First-principles data

DFT-LDA run on trigonal Ti2VSiC4 in P3m1 finished: density of states within about 0.2 eV of the Fermi level = 0.465 states/eV per atom
PET-OMat-S (machine-learned potential) run on Y2C electride in R-3m finished: volume = 22.9 Å³/atom; vs lab value: volume 22.71 Å³/atom (diffraction)
HSE06+D3 run on rhombohedral LaFClI in R3m, +1.5% biaxial strain in the (0001) plane finished: theoretical band gap = 4.34 eV
r²SCAN run on chalcopyrite ZnGeAs2, +2.4% biaxial strain in the (110) plane finished: volume = 23.4 Å³/atom; vs lab value: unstrained ZnGeAs2 (I-42d): volume 22.40 Å³/atom (diffraction)
HSE run on YInSc2Ga2N6 in Cm finished: mean electron effective mass = 0.52 m_e
HISS run on L12 AlNi3, +2.4% biaxial strain in the (110) plane finished: density of states within about 0.2 eV of the Fermi level = 0.230 states/eV per atom, spin polarisation near the Fermi level = 22.54 %, largest spin moment on one atom = 0.579 μB, energy relative to the unstrained cell = 14.17 meV/atom, mean in-plane stress, positive in tension = 7.920 GPa; vs lab value: unstrained AlNi3 (cubic Cu3Au type (L1_2), Pm-3m): ordered moment 0.075 μB (for Ni, magnetisation)
HISS run on rhombohedral GaB4P5 in R3m finished: volume = 13.0 Å³/atom
HSE run on rhombohedral InZnAsSe in R3m, -1% biaxial strain in the (0001) plane finished: theoretical smallest direct gap = 0.966 eV, energy relative to the unstrained cell = 1.964 meV/atom, mean in-plane stress, positive in tension = -1.272 GPa
HSE run on tetragonal hafnium nickel copper silicide (HfNiCuSi2) in I-4m2 (remark: without LO-TO splitting) finished: highest zone-center phonon frequency = 522 cm-1
PET-MAD-S 1.6 (machine-learned potential) run on tetragonal Rb2SCl4IBr in I4mm (remark: without LO-TO splitting) finished: highest zone-center phonon frequency = 337 cm-1
PET-OMat-S+D3(BJ) (machine-learned potential) run on tetragonal ZnMgGeS4 in I-4 finished: elastic constant C44 = 35.22 GPa, Poisson's ratio (Hill average) = 0.267, longitudinal speed of sound in a polycrystal = 4.826 km/s, transverse speed of sound in a polycrystal = 2.721 km/s, elastic Debye temperature = 326.1 K
r²SCAN run on Ga4PAs2Sb in P-42m finished: formation energy = -0.38 eV/atom
GGA-PBEsol run on rhombohedral Na2H6GeO6 in R-3 finished: hole mass (harmonic mean over directions) = 2.342 m_e, elastic constant C11 = 67.80 GPa, elastic constant C12 = 23.14 GPa, elastic constant C13 = 48.68 GPa, elastic constant C33 = 63.55 GPa
AK13 run on Zn6TaV3O16 in Cm (remark: doubtful) finished: hole mass (harmonic mean over directions) = 2.206 m_e
HSE run on orthorhombic ordered Mg0.75Cd0.25O in Pmm2, on the lattice of Mg3ZnO4 finished: theoretical band gap = 2.62 eV
GGA-PBEsol run on chalcopyrite SnMgAs2 finished: density = 4.410 g/cm³, mean distance to the nearest neighbour = 2.616 Å, lattice constant a = 6.087 Å, lattice constant c = 11.90 Å, mean distance from the Sn site to its 4 nearest neighbours = 2.617 Å